DFT results

When CaAuF<sub>5</sub> (P-1) is calculated with WC, the calculated band gap E<sub>g</sub> is 2.5 eV.

When HfPt<sub>2</sub>S<sub>3</sub>Se<sub>3</sub> (Cm) is calculated with r²SCAN+D3(BJ), the average electron effective mass is 0.46 m_e.

When ordered Ga<sub>0.5</sub>Al<sub>0.5</sub>As (Pmm2) is calculated with DFT-HSE06, the calculated band gap E<sub>g</sub> is 2.0 eV.

When CaAl2S4 (R-3m) (+1.5% shear strain between [1-100] and [0001]) is calculated with vdW-DF3-opt2, the lowest q = 0 optical phonon frequency ν<sub>opt</sub> (minus sign if imaginary) is 54.93 cm^-1.

When Mn2FeSn (F-43m) is calculated with DFT-PBEsol (remark: doubtful; without LO-TO splitting), the top zone-centre optical mode is 266 cm^-1.

We ran DFT-PBEsol on SrAg<sub>2</sub>Se<sub>2</sub> (P-3m1) and found that its lowest q = 0 optical phonon frequency ν<sub>opt</sub> (minus sign if imaginary) is 49.67 cm^-1.

We ran SCAN on MgCdV<sub>2</sub>O<sub>7</sub> (C2) and found that its calculated band gap E<sub>g</sub> is 3.0 eV.

When AgCu (Pm-3m) (at the lattice parameters of PdCu) is calculated with optB88-vdW, the electronic density of states near the Fermi level (within about 0.2 eV) is 0.272 states/eV per atom and the average band velocity magnitude at E<sub>F</sub> is 13.21 10⁵ m/s.

When Ag2TeI4 (I4/m) (-1.6% biaxial strain in the (100) plane) is calculated with DFT-HSE06 (remark: without LO-TO splitting), the top zone-centre optical mode is 133 cm^-1.

When Sc2InAl2N5 (R-3m) is calculated with DFT-PBEsol, the direction-averaged hole mass m<sub>h</sub> (harmonic mean) is 0.609 m_e, the G<sub>VRH</sub> is 148.5 GPa, the VRH Young's modulus is 363.9 GPa, the c<sub>11</sub> is 433.9 GPa and the c<sub>12</sub> is 128.3 GPa.

We ran HISS on Ba3MgAg2 (P4/mmm) (on the lattice of Ca3MgAg2) and found that its calculated band gap E<sub>g</sub> is 0.0 eV.

When CdZn4S5 (R3m) (+5.4% shear strain between [0001] and [11-20]) is calculated with optB86b-vdW, the calculated minimum direct energy gap is 1.473 eV. In the lab, CdZn4S5 (alloy, F-43m) shows a band gap of 3.25 eV (film, 190 nm, optical absorption).